compound  symmetry  system  functional  remark  result  measured
tetragonal B₂NAs  P-4m2, tetragonal  (001)-plane biaxial strain: -2%  LDA  -  strain-induced change in total energy 11.30 meV per atom; direction-averaged in-plane stress σip (positive for tension) -10.09 GPa  -
nickeline (nickel arsenide)  P6₃/mmc, hexagonal  (11-20)-plane biaxial strain: +2%  LDA  -  cell volume per atom 13.7 Å³/atom  unstrained NiAs (P63/mmc): volume = 14.07 Å³/atom (diffraction)
cubic Na₂Te (sodium telluride)  Fm-3m, cubic  -  GGA-PBEsol  -  softest optical mode frequency at q = 0 (negative if unstable) 139.0 cm^-1; lattice thermal conductivity at room temperature, averaged over x, y and z 3.623 W/mK; direction-averaged lattice contribution to the thermal conductivity at room temperature with every element isotopically pure 3.658 W/mK  -
β-cobalt aluminide  -  under 15 GPa  PW91  -  cell volume per atom 10.9 Å³/atom  -
trigonal ordered In₀.₅Al₀.₅P  P3m1, trigonal  -  GGA-PBEsol  -  cell volume per atom 22.8 Å³/atom  -
wurtzite ZnS  P63mc  +3% biaxial strain in the (0001) plane  WC  -  hole effective mass mh* harmonically averaged over directions 0.367 mₑ  unstrained ZnS (P63mc): hole mass = 1.4 m_e (along c, top)
B1 scandium arsenide  -  -  CHGNet 0.3.0 (machine-learned potential)  -  cell volume per atom 21.1 Å³/atom  volume = 20.39 Å³/atom (diffraction)
NbAs  I41md  -  GGA-PBEsol  -  ρ 8.119 g/cm^3; average nearest-neighbor distance 2.604 Å; cell parameter a 3.440 Å; lattice constant c 11.60 Å; mean distance between the arsenic site and the 6 closest atoms 2.608 Å  density = 7.93 g/cm³ (tetragonal), a = 3.452, c = 11.68 Å (NbAs type)
Ti₂CGe MAX phase  -  -  MACE-MPA-0 (machine-learned potential)  -  formation enthalpy -0.85 eV per atom  -
tetragonal HfRuPdSi₂  I-4m2, tetragonal  -  PET-OMAD-S (machine-learned potential)  -  cell volume per atom 15.1 Å³/atom  -
α-magnesium  -  under 2 GPa  GGA-PBEsol  -  bulk modulus K 46 GPa  Mg (P63/mmc) at ambient pressure: bulk modulus = 35.3 GPa (300 K)
O3-NaRhO₂  -  (0001)-plane biaxial strain: -1.5%  MS2  -  theoretical VBM–CBM gap 2.04 eV  unstrained NaRhO2 (R-3m): band gap = 1.8 eV (298 K, UV-vis diffuse reflectance)
AlBP2  P-4m2  -  PET-OMAD-S (machine-learned potential)  -  lattice thermal conductivity at room temperature, averaged over x, y and z 96.37 W/mK; phonon thermal conductivity perpendicular to the c-axis at room temperature 103.4 W/mK; lattice thermal conductivity κL along c at room temperature 82.24 W/mK; direction-averaged lattice contribution to the thermal conductivity at room temperature with every element isotopically pure 97.78 W/mK  -
hexagonal ordered Hf₀.₇₅Ti₀.₂₅N  P-6m2, hexagonal  -  r²SCAN  -  electronic density of states near the Fermi level (within about 0.2 eV) 0.276 states/eV per atom  -
tetragonal VGeSi  I4mm, tetragonal  -  r²SCAN  -  intrinsic resistivity at 300 K 12.9 uOhm cm  -
hexagonal ZrB₂ (zirconium diboride)  P6/mmm, hexagonal  at the lattice parameters of TiB₂  r²SCAN  -  electronic density of states near the Fermi level (within about 0.2 eV) 0.091 states/eV per atom; isotropically averaged Drude plasma energy 4.974 eV; ωp (basal plane) 5.128 eV; ρ0λ averaged over transport directions 20.76 10⁻¹⁶ Ω m²; ab-plane ρ × λ 19.22 10⁻¹⁶ Ω m²; bulk resistivity × MFP, c direction 24.72 10⁻¹⁶ Ω m²  -
rhombohedral antimony  -  uniaxially strained by +1% along [1-100]  PBE+D3(BJ)  -  cell volume per atom 29.8 Å³/atom  unstrained Sb (R-3m): volume = 30.20 Å³/atom (diffraction)
tetragonal Hf₂Au  I4/mmm, tetragonal  (001)-plane biaxial strain: +0.8%  GGA-PBEsol  -  cell parameter a 3.232 Å; lattice constant c 11.45 Å; ρ 15.38 g/cm^3; average nearest-neighbor distance 2.942 Å; shortest Hf–neighbor distance in the first coordination shell 2.942 Å; d_max from Hf to its first coordination shell 3.232 Å  unstrained Hf2Au (I4/mmm): a = 3.231, c = 11.606 Å (X-ray powder diffraction)
rock salt magnesium sulfide  Fm-3m, cubic  applied [110]–[001] shear of +4.5%  MACE-MPA-0 (machine-learned potential)  -  strain-induced change in total energy 6.109 meV per atom; τ 2.461 GPa  -
cubic Li₂ZnGe  F-43m, cubic  -  PET-OMat-S (machine-learned potential)  -  cell volume per atom 14.6 Å³/atom  volume = 14.28 Å³/atom (diffraction)
rhombohedral GaBAsSb  R3m, rhombohedral  (0001)-plane biaxial strain: +0.8%  GGA-PBEsol  -  Voigt–Reuss–Hill shear modulus 57.21 GPa; VRH Young's modulus 138.0 GPa; elastic modulus C11 160.2 GPa; elastic modulus C12 37.08 GPa; elastic modulus C13 31.18 GPa  -
trigonal HfZr₂C₃  P-3m1, trigonal  -  GGA-PBE  -  cell volume per atom 12.8 Å³/atom  -
cubic Sc₃AgN  Pm-3m, cubic  at the lattice parameters of Sc₃InN  r²SCAN  -  electronic density of states near the Fermi level (within about 0.2 eV) 1.353 states/eV per atom; isotropically averaged Drude plasma energy 2.149 eV; ρ0λ averaged over transport directions 10.75 10⁻¹⁶ Ω m²  -
tetragonal B₂AsSb  P-4m2, tetragonal  (001)-plane biaxial strain: +2.4%  GGA-PBE  without LO-TO splitting  maximum zone-center phonon frequency (no LO-TO splitting) 628 cm^-1  -